Formula, Symmetry, System, Method, Remark, Atomic volume [A^3/atom], experiment
Al4InAs4Sb, R3m, under biaxial strain of +1% in the (0001) plane, r²SCAN, -, 25.6, -
Ni3Sn, Fm-3m, at 8 GPa, GGA-PBEsol, -, 12.0, Ni3Sn (Fm-3m) at ambient pressure: volume 13.37 Å³/atom (diffraction)
delafossite CuYO2, R-3m, under biaxial strain of +3% in the (0001) plane, HSE06, -, 16.0, -
MgUSr2O6, Fm-3m, -, r²SCAN, -, 13.9, -
PtMnS2, R-3m, -, r²SCAN, doubtful: it relaxed to a cell whose proportions differ from the given one's by over 8%, 17.4, -
Nb2FeCoNi2GaAl, Pmm2, -, SevenNet-0 (machine-learned potential), -, 13.3, -
CdGeS2, P4/mmm, -, GGA-PBEsol, -, 19.4, -
Fe2Sb3, R-3c, +0.75% biaxial strain in the (0001) plane, SevenNet-0 (machine-learned potential), doubtful: it relaxed to a cell whose proportions differ from the given one's by over 8%, 19.9, -
cubic perovskite MgCsF3, -, initial symmetry I4/mcm, r²SCAN, -, 14.8, -
Fe3Ta2Zr, P4/mmm, under biaxial strain of -1.2% in the (001) plane, EAM (force field), -, 14.4, -
Cd5S2SeTe2, R-3m, -, PET-MAD-S 1.6 (machine-learned potential), -, 23.7, -
CrGeAl2, I4/mmm, at 20 GPa, r²SCAN, -, 12.8, -
C6H9InF3NO, P21/c, -, rVV10, -, 10.2, -
CdSrCs2Sb2, P-4m2, -, PET-OMAD-S (machine-learned potential), -, 39.7, -
Cd2RbCsSbP, P-3m1, -, r²SCAN, -, 35.6, -
CrPtPdNi, P2/m, +1.6% biaxial strain in the (010) plane, GGA-PBEsol, -, 13.6, -
Ti3PbO7, P21/m, -3% [100] uniaxial strain, GFN1-xTB (tight binding), -, 10.5, -
NiFe3Co4, P-4m2, at 3 GPa, MEAM (force field), -, 11.2, -
Ni2Pd2TiHf2Sb4, Pm, at 8 GPa, GGA-PBEsol, -, 17.6, -
Co2Fe5, C2/m, +3% [010] uniaxial strain, MACE-MPA-0 (machine-learned potential), -, 11.8, -
Sc3P2Bi, P63/mmc, -, r²SCAN, -, 21.2, -
TaVSi2As2, P4mm, +3.6% biaxial strain in the (110) plane, r²SCAN, -, 16.1, -
Ti4Zr2GeAs2, Amm2, -, MACE-MPA-0 (machine-learned potential), -, 17.6, -
MoTiHf4, Amm2, -, r²SCAN, -, 20.3, -
C4Br4S3, P-1, -1.5% biaxial strain in the (010) plane, r2SCAN+D3(BJ), -, 22.5, -
GaAl6ScN8, P3m1, -, rSCAN, -, 11.0, -
ZrHf2Sr2O8, C2/m, -, MACE-MPA-0 (machine-learned potential), -, 15.6, -
Li2O, P42/mnm, -, rigid-ion Morse (force field), -, 10.0, Li2O (Fm-3m): volume 8.19 Å³/atom (diffraction)
CO2-III, -, at 2 GPa, LDA, -, 10.8, "CO2 (Pa-3) at ambient pressure: volume 14.82 Å³/atom (150 K, diffraction)"
InB4NP4, R3m, -, GGA-PBEsol, -, 12.4, -
Ni4CaSrF12, C2/m, under biaxial strain of +1% in the (001) plane, r²SCAN, -, 13.4, -
Co5USi3, P4/mmm, under biaxial strain of +1.5% in the (001) plane, MACE-MPA-0 (machine-learned potential), -, 12.9, -